First-principles data

trigonal YAgCdP₂ [#156] | r2SCAN+rVV10 (remark: without LO-TO splitting) | highest phonon wavenumber at q = 0 (without LO–TO splitting): 291 cm⁻¹
hexagonal ScNb₃O₆ [#182] | DFT (r2SCAN) (remark: without LO-TO splitting) | highest phonon wavenumber at q = 0 (without LO–TO splitting): 708 cm⁻¹
trigonal AgLuTe₂ [#156] | DFT (r2SCAN) (remark: without LO-TO splitting) | highest phonon wavenumber at q = 0 (without LO–TO splitting): 160 cm⁻¹
TaCN3 [R-3c] | hybrid DFT (HSE06) (remark: without LO-TO splitting) | highest phonon wavenumber at q = 0 (without LO–TO splitting): 1280 cm⁻¹
Cu3In7Sn2S16 [Pmm2] | DFT (r2SCAN) (remark: without LO-TO splitting) | highest phonon wavenumber at q = 0 (without LO–TO splitting): 365 cm⁻¹
Cs2BaF4 [I4/mmm] | r2SCAN+rVV10 (remark: without LO-TO splitting) | highest phonon wavenumber at q = 0 (without LO–TO splitting): 342 cm⁻¹
rhombohedral ordered KTa₀.₅Nb₀.₅O₃ [#160] | DFT (r2SCAN) (remark: without LO-TO splitting) | highest phonon wavenumber at q = 0 (without LO–TO splitting): 914 cm⁻¹
hexagonal Zr₃O₄F₄ [#174] | DFT (r2SCAN) (remark: without LO-TO splitting) | highest phonon wavenumber at q = 0 (without LO–TO splitting): 810 cm⁻¹
rhombohedral thallium bismuth sulfide (TlBiS₂) [#166] | r2SCAN+rVV10 (remark: without LO-TO splitting) | highest phonon wavenumber at q = 0 (without LO–TO splitting): 246 cm⁻¹
orthorhombic PTO (PbTiO₃) [#63] | hybrid DFT (HSE06) (remark: without LO-TO splitting) | highest phonon wavenumber at q = 0 (without LO–TO splitting): 852 cm⁻¹ [experiment: PbTiO3 (tetragonal perovskite, P4mm): highest zone-centre phonon = 626.8 cm⁻¹ (ceramic, 300 K, unpolarised Raman)]
CaTaVO6 [Cm] | r2SCAN+rVV10 (remark: without LO-TO splitting) | highest phonon wavenumber at q = 0 (without LO–TO splitting): 907 cm⁻¹
monoclinic RhReAs₂Te₂ [#7] | r2SCAN+rVV10 (remark: without LO-TO splitting) | highest phonon wavenumber at q = 0 (without LO–TO splitting): 302 cm⁻¹
orthorhombic Na₄Mg₅Se₅Cl₄ [#31] | DFT (r2SCAN) (remark: without LO-TO splitting) | highest phonon wavenumber at q = 0 (without LO–TO splitting): 347 cm⁻¹
orthorhombic KBSe₂ [#70] | r2SCAN+rVV10 (remark: without LO-TO splitting) | highest phonon wavenumber at q = 0 (without LO–TO splitting): 701 cm⁻¹
Lu(BF4)F2 [P-4m2] | DFT (r2SCAN) (remark: without LO-TO splitting) | highest phonon wavenumber at q = 0 (without LO–TO splitting): 1208 cm⁻¹
KHoTi2O6 [Pmc21] | DFT (r2SCAN) (remark: without LO-TO splitting) | highest phonon wavenumber at q = 0 (without LO–TO splitting): 825 cm⁻¹
rhombohedral AcAgO₂ [#166] | r2SCAN+rVV10 (remark: without LO-TO splitting) | highest phonon wavenumber at q = 0 (without LO–TO splitting): 574 cm⁻¹
monoclinic sodium trititanate (Na₂Ti₃O₇) [#11] | DFT (r2SCAN) (remark: without LO-TO splitting) | highest phonon wavenumber at q = 0 (without LO–TO splitting): 910 cm⁻¹
AlVO4 [Fd-3m] | DFT (r2SCAN) (remark: without LO-TO splitting) | highest phonon wavenumber at q = 0 (without LO–TO splitting): 991 cm⁻¹
triclinic Sb₃AsO₆ [#1] | r2SCAN+rVV10 (remark: without LO-TO splitting) | highest phonon wavenumber at q = 0 (without LO–TO splitting): 750 cm⁻¹
β-copper(I) azide | DFT (r2SCAN) (remark: without LO-TO splitting) | highest phonon wavenumber at q = 0 (without LO–TO splitting): 2198 cm⁻¹
layered perovskite K₂MgF₄ | DFT (r2SCAN) (remark: without LO-TO splitting) | highest phonon wavenumber at q = 0 (without LO–TO splitting): 494 cm⁻¹
monoclinic Rb₂GeIBr₃ [#8] | r2SCAN+rVV10 (remark: without LO-TO splitting) | highest phonon wavenumber at q = 0 (without LO–TO splitting): 129 cm⁻¹
LuGaF6 [P42/mcm] | DFT (r2SCAN) (remark: without LO-TO splitting) | highest phonon wavenumber at q = 0 (without LO–TO splitting): 620 cm⁻¹
monoclinic LuSbO₄ [#13] | DFT (r2SCAN) (remark: without LO-TO splitting) | highest phonon wavenumber at q = 0 (without LO–TO splitting): 753 cm⁻¹
trigonal BiSbSe₂S [#156] | r2SCAN+rVV10 (remark: without LO-TO splitting) | highest phonon wavenumber at q = 0 (without LO–TO splitting): 249 cm⁻¹
monoclinic sodium carbonate (Na₂CO₃) [#12] | hybrid DFT (HSE06) (remark: without LO-TO splitting) | highest phonon wavenumber at q = 0 (without LO–TO splitting): 1492 cm⁻¹ [experiment: Na2CO3 (C2/m): highest zone-centre phonon = 1425 cm⁻¹ (film, 80 K, infrared absorption)]
trigonal LuCuSe₂ [#156] | DFT (r2SCAN) (remark: without LO-TO splitting) | highest phonon wavenumber at q = 0 (without LO–TO splitting): 215 cm⁻¹
rhombohedral Cd₂SbSe₂I₃ [#160] | DFT (r2SCAN) (remark: without LO-TO splitting) | highest phonon wavenumber at q = 0 (without LO–TO splitting): 188 cm⁻¹
monoclinic tungsten oxytribromide (WOBr₃) [#12] | r2SCAN+rVV10 (remark: without LO-TO splitting) | highest phonon wavenumber at q = 0 (without LO–TO splitting): 470 cm⁻¹
defect chalcopyrite mercury gallium selenide [#82] | r2SCAN+rVV10 (remark: without LO-TO splitting) | highest phonon wavenumber at q = 0 (without LO–TO splitting): 261 cm⁻¹
rhombohedral AgIrO₂ [#166] | r2SCAN+rVV10 (remark: without LO-TO splitting) | highest phonon wavenumber at q = 0 (without LO–TO splitting): 620 cm⁻¹